Within r2SCAN meta-GGA, Cd3Hg2Se2Te3 (R3m) (remark: without LO-TO splitting) is found to have a highest-frequency Γ mode without LO–TO splitting of 178 cm^-1.

PdGa2 intermetallic (Fm-3m) was studied in HSE06 hybrid DFT (remark: without LO-TO splitting), where its highest-frequency Γ mode without LO–TO splitting equals 175 cm^-1.

coesite (SiO2) (-0.5% biaxial strain in the (010) plane) was studied in r2SCAN meta-GGA (remark: without LO-TO splitting), where its highest-frequency Γ mode without LO–TO splitting equals 1231 cm^-1. As measured, unstrained SiO2 (rutile (stishovite), P42/mnm) has a highest zone-centre phonon of 967 cm⁻¹ (Raman scattering).

HfSn3S7Se (R3m) was studied in PET-OMat-S (machine-learned potential) (remark: without LO-TO splitting), where its highest-frequency Γ mode without LO–TO splitting equals 315 cm^-1.